## YWB4 (Pbam)
HSE06 hybrid DFT results
atomic volume: 10.5 Å^3/atom

## Be<sub>3</sub>CdTe<sub>4</sub> (Pmn2<sub>1</sub>)
HSE06 hybrid DFT results
atomic volume: 25.1 Å^3/atom

## Na3SnBi2 (C2/m)
r2SCAN+rVV10 results
atomic volume: 27.6 Å^3/atom

## Cu<sub>2</sub>NiZn (I4/mmm)
r2SCAN meta-GGA results
atomic volume: 11.5 Å^3/atom
expt.: Cu2NiZn (P4/mmm): volume = 12.01 Å³/atom (diffraction)